First-principles data

21R-silicon carbide [R3m], (0001) biaxial strain, ε∥ = +2%, ε⊥ = 0 by GFN1-xTB (tight binding) -> computed Eg^dir 2.935 eV; vs measured: unstrained SiC (3C, F-43m): smallest direct gap 6.0 eV (298 K)
hafnium tin oxide (HfSnO₄) [P4/nbm] by GW (G0W0 from PBE) -> computed Eg^dir 4.561 eV
cobalt niobium sulfide (CoNbS₄), nanosheet, uniaxially strained by +1.5% along a shortest lattice vector, transverse dimensions unchanged by HSE06 (remark: doubtful: the step to a band edge, which was taken from another method's bands, may not hold here) -> computed Eg^dir 1.200 eV
copper indium aluminum telluride (Cu₂InAlTe₄) [I-4] by HSE06+D3(BJ) -> computed Eg^dir 1.466 eV
thortveitite-type indium germanate [C2/m], at 10 gigapascals by GW (G0W0 from PBE) -> computed Eg^dir 3.937 eV; vs measured: In2Ge2O7 (C2/m) at ambient pressure: band gap 4.43 eV
HfZr3O8 [R-3m] by PBE -> computed Eg^dir 3.688 eV
Hf₂GeSiO₈ [I-4m2] by HSEsol -> computed Eg^dir 6.722 eV
Ge2Si [I-4m2], +1% biaxial strain in the (110) plane by PBEsol -> computed Eg^dir 0.407 eV
skutterudite cobalt triantimonide, +1.5% strain along the [111] axis, no transverse cell relaxation by r2SCAN -> computed Eg^dir 0.350 eV; vs measured: unstrained CoSb3 (skutterudite, Im-3): band gap 0.03 eV (ultraviolet photoemission spectroscopy)
magnesium tin oxide (MgSn₃O₄) [P4mm] by PBE0@PBE -> computed Eg^dir 3.061 eV
lead titanium zirconium oxide (Pb₂TiZrO₆) [P4/mmm] by HSE06 -> computed Eg^dir 3.562 eV
scandium yttrium aluminum oxide (Sc₂YAlO₆) [R3] by GW (G0W0 from PBE) -> computed Eg^dir 6.666 eV
barium lanthanum tantalum oxide (Ba₂LaTaO₆) [Pmm2], at 8 gigapascals by WC -> computed Eg^dir 1.900 eV
potassium scandium hafnium oxide (KScHf₂O₆) [I-42m], at the lattice parameters of KScTi₂O₆ by PBEsol -> computed Eg^dir 3.673 eV
indium aluminum nitride (In₃AlN₄) [Pc], -1% equibiaxial strain in (001) by PBEsol+D3 -> computed Eg^dir 0.581 eV
niningerite (magnesium sulfide) by RPBE -> computed Eg^dir 3.584 eV